indium(I) iodide, slab cut parallel to the (001) plane, roughly 12 angstroms thick
functional: RPBE+D3
E_vac − E_VBM: 4.81 eV

PtS4Sn [P2/m], 2D sheet, 1-layer
functional: DFT-HSE06
E_vac − E_VBM: 6.76 eV

Ba2F2Mn2OSe2(100) [I4/mmm], 4.2 Å slab
functional: AM05
E_vac − E_VBM: 3.81 eV

antifluorite lithium selenide(111), 13.7 Å slab
functional: DFT-PBEsol
E_vac − E_VBM: 4.54 eV

MoWS4, sheet
functional: DFT-PBEsol
E_vac − E_VBM: 5.86 eV

open-framework silicon (Si24) [Cmcm], (001) slab, slab thickness 6.4 Å, H-passivated
functional: DFT-PBE
E_vac − E_VBM: 4.55 eV

α-quartz silicon dioxide(0001), 5.5 Å slab
functional: DFT-PBEsol
E_vac − E_VBM: 8.25 eV
measured: SiO2 (amorphous): ionisation energy 9.4 eV

CdSe3Zn2(010) [Imm2], 6.2 Å slab
functional: PBEsol+D3(BJ)
E_vac − E_VBM: 5.60 eV

WMoSe4 [Pmmn], sheet, 1 layer
functional: optB88-vdW
E_vac − E_VBM: 5.36 eV

ordered WS1.5Te0.5 [Pmc21], 2D sheet, 1-layer
functional: PBE+D3(BJ)
remark: doubtful
E_vac − E_VBM: 4.82 eV

ordered Ge0.8Si0.2(100) [C2/m], slab thickness 5.8 Å, H-passivated
functional: DFT-PBE
E_vac − E_VBM: 4.97 eV

rubidium hexafluorostannate(11-20) [P-3m1], 9.3 Å slab
functional: DFT-PBE
E_vac − E_VBM: 8.13 eV

AsB2N(010) [C2/m], 5.2 Å slab
functional: r2SCAN+rVV10
E_vac − E_VBM: 5.47 eV

Al2NP(11-20) [P3m1], 7.0 Å slab
functional: DFT-HSE06
E_vac − E_VBM: 5.76 eV

InSbTe3 [R3m], 2D sheet, 1-layer
functional: PBE+D4
remark: doubtful
E_vac − E_VBM: 4.78 eV

ordered AlAs0.5Sb0.5(11-20) [R3m], 10.5 Å slab
functional: DFT-PBEsol
E_vac − E_VBM: 5.00 eV

SSeW [P-3m1], 2D sheet, 3-layer
functional: DFT (LDA)
remark: doubtful
E_vac − E_VBM: 5.40 eV

SnGeSSe [R3m], (11-20) surface, 8.0 Å film
functional: DFT (LDA)
E_vac − E_VBM: 4.95 eV

Ga2Al2P3As [Cm], (010) surface, 5.9 Å film
functional: DFT-PBE
E_vac − E_VBM: 5.62 eV

orthorhombic GeS [Pnma], sheet, 4 layers
functional: vdW-DF
E_vac − E_VBM: 5.10 eV
measured: GeS (orthorhombic (GeS-type, Pnma)): ionisation energy 5.7 eV (photoemission)

anatase-type zirconium oxide(100), 10.1 Å slab
functional: rSCAN
E_vac − E_VBM: 6.85 eV

Hg2MgS2Se(11-20) [P3m1], 6.4 Å slab
functional: DFT-PBE
E_vac − E_VBM: 5.75 eV

HfO2 [P42/nmc], (100) surface, 9.0 Å film
functional: DFT-r2SCAN
E_vac − E_VBM: 5.29 eV

WZ gallium(III) arsenide(10-10), 10.4 Å slab
functional: rSCAN
E_vac − E_VBM: 5.22 eV
measured: GaAs (F-43m): ionisation energy 5.56 eV

LaLuO3 [P3m1], (11-20) surface, 5.6 Å film
functional: DFT-HSE06
E_vac − E_VBM: 4.83 eV

w-indium(III) nitride(11-20), 5.4 Å slab
functional: DFT-PBE
E_vac − E_VBM: 5.20 eV

ordered Hf0.5Zr0.5Se2 [P2/c], 2D sheet, 2-layer
functional: r2SCAN+D3(BJ)
E_vac − E_VBM: 5.92 eV

CdZnSb4 [F222], (110) surface, 9.2 Å film
functional: DFT-PBE
E_vac − E_VBM: 4.39 eV

ZnTe [F-43m], (110) surface, 4.3 Å film
functional: LDA+U
E_vac − E_VBM: 5.71 eV
measured: ionisation energy 5.75 eV ((110) face)

AlBN2(010) [Cm], 4.0 Å slab
functional: DFT-PBEsol
E_vac − E_VBM: 4.81 eV

ordered BiSbSe0.5Te2.5 [C2/m], 2D sheet, 2-layer
functional: r2SCAN+D3(BJ)
E_vac − E_VBM: 5.11 eV

CdHgZnTe3 [P3m1], (11-20) surface, 4.5 Å film
functional: PBE+D3(BJ)
E_vac − E_VBM: 5.19 eV